When Mn3Si (trimanganese silicide) [Pm-3m, #221] is calculated with r2SCAN, the DOS(EF) is 0.451 per eV per atom.
When scandium bismuth arsenide (ScBi3As4) [P3m1, #156] is calculated with r²SCAN+rVV10, the formation energy is -0.39 eV per atom.
Measurements on FeF3 (R-3c) find a volume of 12.98 Å³/atom (diffraction). When hexagonal tungsten bronze iron trifluoride is calculated with r²SCAN+U, the atomic volume is 14.9 Å^3/atom.
We ran r²SCAN+U on gallium vanadium oxide (Ga3VO6) [Pna21, #33] and found that its atomic volume is 10.3 Å^3/atom.
We ran r²SCAN+U on lithium yttrium vanadium oxide (LiYVO4) [Pnma, #62] and found that its theoretical minimum direct energy gap is 1.49 eV.
We ran r2SCAN on cadmium technetium oxide (Cd6TcO8) [Fm-3m, #225] and found that its K0 is 132 GPa.
When CaY2CrFe2C6 [Amm2, #38] is calculated with r2SCAN, the K0 is 127 GPa.
We ran r2SCAN on K3Ta2TcO8F [P4/mmm] and found that its magnetization M is 0.00 μB/atom.
When molybdenum ruthenium silicide (MoRu40Si39) [I4/m, #87] is calculated with r2SCAN, the mass per unit volume is 8.73 g cm⁻³, the signed distance to the hull of all other phases (positive above) is 28 meV per atom, the cohesive energy per atom is 6.11 eV per atom and the DOS(EF) is 0.13 per eV per atom.
We ran r2SCAN on a (100) slab of intermetallic Mn2Pd [Fd-3m, #227] and found that its surface energy σ is 0.69 J/m2.
We ran r2SCAN on cobalt beryllium silicide (Co6BeSi12) [C2/m, #12] and found that its K0 is 200 GPa.
We ran r²SCAN+U on CaFe(CO3)2 [P-1] and found that its mass per unit volume is 3.27 g cm⁻³ and its signed distance to the hull of all other phases (positive above) is 1 meV per atom.
When K4BN2Cl [P21/c, #14] is calculated with r2SCAN, the atomic volume is 24.2 Å^3/atom.
We ran r2SCAN on intermetallic Hf4Ni5Sn4 [P-43m, #215] and found that its atomic volume is 17.6 Å^3/atom.
We ran HSE06 on CuHgF7 [P-1] and found that its theoretical minimum direct energy gap is 1.76 eV.
We ran r²SCAN+rVV10 on NbVO4F2 [P63/mmc] and found that its formation energy is -2.72 eV per atom.
We ran r²SCAN+rVV10 on scandium tin selenide (Sc2SnSe5) [Cm, #8] and found that its formation energy is -1.26 eV per atom.
We ran r2SCAN on tetragonal La4310 and found that its theoretical electronic band gap is 0.00 eV.
We ran r2SCAN on Sr2Mg2SiN4 [P-1, #2] and found that its atomic volume is 14.6 Å^3/atom.
When intermetallic ZrTiVMn3 [P4mm, #99] is calculated with PBEsol+DMFT at 600 K with a fixed double counting, paramagnetic, the band gap of the paramagnetic state from DMFT is 0.0 eV, the m*/m_DFT from DMFT is 2.50, the DMFT electronic specific heat coefficient per formula unit is 47.3 mJ/(mol K²), the largest unscreened (instantaneous) local moment along one axis within DMFT is 2.79 Bohr magnetons and the largest dynamically screened local magnetic moment along a single axis in the paramagnetic phase (DMFT) is 2.10 Bohr magnetons.
We ran r2SCAN on a (0001) slab of aluminum iridium oxide (Al2IrO6) [P-31m, #162] and found that its surface energy σ is 1.41 J/m2.
We ran r2SCAN on yttrium scandium zirconium phosphide (Y2Sc2ZrP3) [P21/c, #14] and found that its atomic volume is 20.2 Å^3/atom.
When iron aluminum silicide (FeAl2Si) [P21/c, #14] (treated as non-magnetic) is calculated with r2SCAN, the atomic volume is 13.5 Å^3/atom.
When intermetallic Co3Rh5 [P-6m2, #187] (treated as non-magnetic) is calculated with r2SCAN, the formation energy is 0.28 eV per atom.
We ran HSE06+D3 on ScSn2SbS6 [Pc, #7] and found that its theoretical minimum direct energy gap is 1.59 eV and its mass per unit volume is 4.46 g cm⁻³.
We ran r2SCAN on strontium iron gold sulfide (Sr2FeAuS4) [Pmc21, #26] and found that its largest site-resolved magnetic moment is 3.50 Bohr magnetons, its net magnetization is 0.00 T and its energy gain of the FM state over the most stable alternative spin configuration is -266 meV per magnetic atom.
We ran r²SCAN+rVV10 on AgGaNb2S5 [Pmmm] and found that its mass per unit volume is 5.20 g cm⁻³, its signed distance to the hull of all other phases (positive above) is 313 meV per atom, its cohesive energy per atom is 4.62 eV per atom and its DOS(EF) is 0.38 per eV per atom.
We ran r²SCAN+rVV10 on CoGeS4 [P1, #1] and found that its mass per unit volume is 3.83 g cm⁻³, its signed distance to the hull of all other phases (positive above) is 92 meV per atom, its cohesive energy per atom is 3.92 eV per atom and its DOS(EF) is 0.05 per eV per atom.
When Au2CmBr5 [P-1, #2] is calculated with r²SCAN+rVV10 (remark: the magnetic order is undecided), the largest site-resolved magnetic moment is 6.77 Bohr magnetons and the net magnetization is 0.35 T.
We ran r²SCAN+U on magnesium vanadium oxide (MgV2O3) [Immm, #71] and found that its E(lowest collinear) − E(spin spiral) is 5.9 meV per magnetic atom, its magnitude of the spin-spiral wave vector q is 322 ° per nm, its spin-spiral period length 2π/q is 11 angstrom and its angular deviation δθ from collinearity for the nearest twisted spin pair in the magnetic spiral is 82 degrees.
We ran r2SCAN on scandium gallium oxide (ScGa3O3) [C2/m, #12] and found that its atomic volume is 14.2 Å^3/atom.
We ran r²SCAN+U on iron vanadium oxide (FeVO3) [P-1, #2] and found that its rigidity modulus is 58 GPa and its elastic modulus is 154 GPa.